Computed values

## NbO₄Sb (Pna2₁)
an optimally tuned hybrid with spin-orbit coupling results
theoretical band gap: 4.0 eV
experiment: band gap = 3.1 eV (powder, diffuse reflectance)

## Au2ScRuO6 (Pn-3)
DFT-r2SCAN results
theoretical band gap: 0.0 eV

## CdLu₂S₄ (I-42d)
DFT-HSE06 results
theoretical band gap: 2.9 eV
experiment: CdLu2S4 (Fd-3m): band gap = 2.5 eV (powder, 300 K, optical)

## CsIn4Bi3 (P-3m1)
r2SCAN+rVV10 results
theoretical band gap: 0.0 eV

## Fe₃GaO₆ (C2/m)
r2SCAN+U results
theoretical band gap: 1.4 eV

## BaCeN₂ (P6₃/mmc)
DFT-HSE06 results
theoretical band gap: 1.4 eV

## Mo3Mn8In (P-4m2)
DFT-r2SCAN results
theoretical band gap: 0.0 eV

## CrFeO₃ (C2/m)
r2SCAN+U results
theoretical band gap: 2.3 eV
experiment: CrFeO3 (alloy, R-3c): band gap = 1.67 eV (diffuse reflectance at room temperature)